Calculated properties

According to DFT-LDA, a neutral N vacancy (site 2 of 3) in Zr6CN3 [R3] (30-atom cell) has a density of states N(E) averaged over approximately EF ± 0.4 eV of 0.606 states/eV per atom.
At the PBEsol+D3 level, an ultrathin sheet of Bi3SbTe6 [Pm, monoclinic] (1 layer thick) shows a calculated energy band gap of 0.80 eV.
At the PBE+D4 level, CsRbH2 [R-3m] (remark: doubtful) shows a mh* (harmonic average over directions) of 0.721 m₀.
At the PW91 level, the (11-20) face of Ga2S3 [R-3c, rhombohedral] (t_film = 9.3 Å) shows an electron affinity (EA) of 5.72 eV.
According to HSEsol, WMoTe4 [Cm] has a calculated energy band gap of 1.24 eV.
According to HSE06@PBE, the (10-11) surface of hexagonal La2O3 [P-3m1] (8.9 Å film) has an ionization potential (IP) of 3.44 eV.
According to r²SCAN, cubic SrTiO3 [Pm-3m, cubic] has a V/N of 11.9 Å³ per atom. In the lab, SrTiO3 (Pm-3m) shows a volume of 11.91 Å³/atom (diffraction).
At the r²SCAN level, LaRhGe3 [I4mm] (remark: doubtful: it includes the strain energy of another functional's geometry) shows a ΔHf of -0.81 eV atom⁻¹.
According to DFT-LDA, ordered Zr0.5Ti0.5O2 [Cmmm, orthorhombic] has a V/N of 11.3 Å³ per atom.
According to HSE06@PBE, the (010) face of InGaAsP [Pmc21, orthorhombic] (t_film = 14.3 Å) has an electron affinity (EA) of 3.89 eV.
According to r2SCAN+D3(BJ)-ATM, a neutral Mo vacancy (next to 8 Mo) in TiMo6 [P-1, triclinic] (supercell size: 28 atoms, chemical potential limit: Ti-rich) (remark: doubtful: it includes the strain energy of another functional's geometry) has a defect formation enthalpy ΔHf of 3.69 eV.
According to DFT-LDA, ordered MgSe0.75Te0.25 [Cm, monoclinic] has an electron effective mass m* of 0.18 m₀.